First-principles data

MgAl (No. 63)
functional: HSE06
remark: doubtful: it includes the strain energy of another functional's geometry
formation enthalpy: 0.0 eV atom⁻¹

Ag2InBS4 (I-4)
functional: r²SCAN
electron effective mass: 0.20 m₀

LaIrH6 (R-3m), +1.2% biaxial strain in the (11-20) plane
functional: HISS
computed minimum direct band gap: 4.632 eV

CrIr3 (No. 221)
functional: HSEsol
computed band gap: 0.0 eV

FrKF2 (No. 166), -3.6% equibiaxial strain in (0001)
functional: CAM-B3LYP
computed minimum direct band gap: 10.31 eV

Li2NbSbO6 (R-3), on the lattice of Li2NbBiO6
functional: HSE06
computed band gap: 4.1 eV

Hg4O2TeS (No. 8)
functional: GGA-PBEsol
formation enthalpy: -0.2 eV atom⁻¹

Nb2Ru (No. 164), P = 4 GPa
functional: r²SCAN
remark: without LO-TO splitting
top zone-centre optical mode: 254 cm-1

Na2GeMoN4 (No. 82), under uniaxial strain of +0.8% in the [001] direction
functional: optB88-vdW
computed band gap: 1.6 eV

ordered Ge0.75Sn0.25 (No. 187)
functional: r²SCAN
remark: metallic, and in good metals electrons carry most of the heat; the lattice part leaves out scattering by electrons, so may be too high
softest optical mode frequency at q = 0 (negative if unstable): 38.97 cm-1
direction-averaged lattice contribution to the thermal conductivity at 300 K: 22.39 W/(m K)
κph(300 K) perpendicular to the c axis: 25.23 W/(m K)
isotropic average of the lattice thermal conductivity tensor at 300 K in the absence of isotopic disorder: 24.58 W/(m K)

1T-VTe2 (P-3m1)
functional: r²SCAN+D3(BJ)+SOC
computed band gap: 0.0 eV

HfSiO4 (hafnium silicate) (No. 119)
functional: mBEEF
cell volume per atom: 11 Å³ per atom
measured: HfSiO4 (I41/amd): volume = 10.73 Å³/atom (diffraction)

Sn2TiSe4Te2 (No. 12), P = 4.5 GPa
functional: r²SCAN+D3(BJ)
cell volume per atom: 24 Å³ per atom

HfNb2O4 (No. 141)
functional: PET-OMat-S (machine-learned potential)
ν_VRH: 0.386
longitudinal acoustic velocity (polycrystalline average): 5.322 km/s
polycrystalline transverse sound velocity: 2.298 km/s
Debye temperature from elastic constants: 341.5 K

Cs2Rb2Au2AsP (No. 6)
functional: GGA-PBEsol
remark: doubtful
ε(0): 14

La2Co3Ni (No. 166)
functional: MACE-MPA-0 (machine-learned potential)
bulk elastic modulus: 106 GPa

antiperovskite Sr3PbO, +2% equibiaxial strain in (110)
functional: HSE06
computed band gap: 0.2 eV

thortveitite-type indium disilicate, under uniaxial strain of -0.8% in the [010] direction
functional: TASK
computed band gap: 4.9 eV

cubic Hf3N4 (I-43d), +1.5% uniaxial strain along [110]
functional: HSE06
softest optical mode frequency at q = 0 (negative if unstable): 91.18 cm-1

MoS3 (molybdenum trisulfide) (No. 173)
functional: PBEsol+DMFT
maximum PM-phase persistent d-shell moment: 0.049 Bohr magnetons
instantaneous d-shell moment (maximum over sites): 1.748 Bohr magnetons

CrRu2Ga (No. 225), constrained to the CrMn2Ga lattice
functional: GGA-PBEsol
net magnetization: 0.3 μB/atom

MnS (manganese sulfide) (No. 119)
functional: SCAN+rVV10
cell volume per atom: 21 Å³ per atom
measured: MnS (F-43m): volume = 21.95 Å³/atom (diffraction)

Mg2EuAs2 (No. 164)
functional: HSE06
net magnetization: 1.4 μB/atom

In3Al3As4Sb2 (No. 8)
functional: HISS+SOC
electron effective mass: 0.10 m₀

RuIr3 (No. 47)
functional: vdW-DF-cx
formation enthalpy: 0.0 eV atom⁻¹

BaPdZn2Ga (No. 44), P = 2 GPa
functional: GGA-PBEsol
softest optical mode frequency at q = 0 (negative if unstable): 35.45 cm-1

CaCdAl8O14 (No. 5), under uniaxial strain of +1.5% in the [010] direction
functional: GGA-PBEsol
remark: without LO-TO splitting
top zone-centre optical mode: 895 cm-1

Al3BP3Sb (P3m1)
functional: r²SCAN
a-axis length: 3.811 angstrom
cell parameter along the c axis: 12.87 angstrom
D_calc: 3.143 g cm⁻³
mean nearest-neighbor separation: 2.323 angstrom

AuC2N3 (No. 63), +1.2% equibiaxial strain in (001)
functional: HSE06+D3
remark: without LO-TO splitting
top zone-centre optical mode: 2521 cm-1

In2AlGaN2Sb2 (No. 6)
functional: GGA-PBEsol
bulk elastic modulus: 44 GPa

CaBiAsO6 (No. 149)
functional: GGA-PBEsol
directional harmonic mean hole mass ⟨1/mh*⟩⁻¹: 3.724 m₀
polycrystalline shear modulus in the Voigt-Reuss-Hill approximation: 49.34 GPa
Hill-averaged Young's modulus: 127.5 GPa
highest Γ-point phonon frequency of the simulation cell: 639.1 cm-1
enthalpy of mixing ΔH_mix from the P-31m end members CaBi2O6 and CaAs2O6: 28.91 meV/atom
ν_VRH: 0.292

In3Ga3Al2N8 (R3m)
functional: PET-OMAD-S (machine-learned potential)
cell volume per atom: 13 Å³ per atom